Crystal  Symmetry  System  Functional  Remark  Result  experiment
orthorhombic DyCrO₃ (dysprosium chromite)  Pnma  -  GGA-PBE  4f moments left out  magnetic moment per atom 0.00 μB per atom  -
lacroixite (NaAl(PO₄)F)  -  -  r²SCAN  -  volume 10.2 Å³ per atom  volume 10.22 Å³/atom (diffraction)
orthorhombic Au2 K2 S4 Sn1  Fddd  -  r²SCAN  -  magnetic moment per atom 0.00 μB per atom  -
orthorhombic Ag3 F7 Ni2  Amm2  -  r2SCAN+U  -  E_f -1.73 eV atom⁻¹  -
Cs2Li4Mo3O12  P1  compare: elements  DFT-LDA  -  LDA equilibrium volume 17.65 Å³ per atom; energy of formation ΔEf (DFT-LDA) -2.360 eV atom⁻¹  -
tetragonal Eu1 Os4 P4 Sr1  P4/mmm  -  r²SCAN  -  magnetic moment per atom 0.69 μB per atom  -
orthorhombic F7 K1 Ti1 Zr1  Cmcm  -  r²SCAN  -  calculated bandgap energy 0.83 eV  -
trigonal Ca1 Mg1 O6 Te2  P3m1  -  GGA-PBE  -  crystallographic density Dx 3.93 g/cm3; formation energy with respect to competing phases 48 meV/atom; atomization energy per atom 4.50 eV atom⁻¹  -
rhombohedral Cs1 Ir1 Se2  R3̄m  -  r2SCAN+rVV10  -  E_f -0.74 eV atom⁻¹  -
hexagonal CrN (chromium mononitride)  P6₃/mmc  -  GGA-PBE  -  volume 8.1 Å³ per atom  CrN (Fm-3m): volume 8.92 Å³/atom (diffraction)
rhombohedral Li4 Mg1 P2  R3̄m  -  r²SCAN  -  volume 14.9 Å³ per atom  -
trigonal H6 Li1 Mg2 Mn1  P3̄m1  -  r²SCAN  -  E_f -0.25 eV atom⁻¹  -
orthorhombic Pt1 Rh2 Sn3 Zr3  Imm2  -  r²SCAN  -  E_f -0.91 eV atom⁻¹  -
rhombohedral Cl11 Cs2 Li5 Zn2  R3  -  r²SCAN  -  volume 26.9 Å³ per atom  -
Lu2ZnGeO6  P21/c  -  r²SCAN  -  crystallographic density Dx 9.01 g/cm3; formation energy with respect to competing phases 39 meV/atom; atomization energy per atom 5.92 eV atom⁻¹  -
AuIrF8  P21  -  GGA-PBE  -  volume 20.4 Å³ per atom  -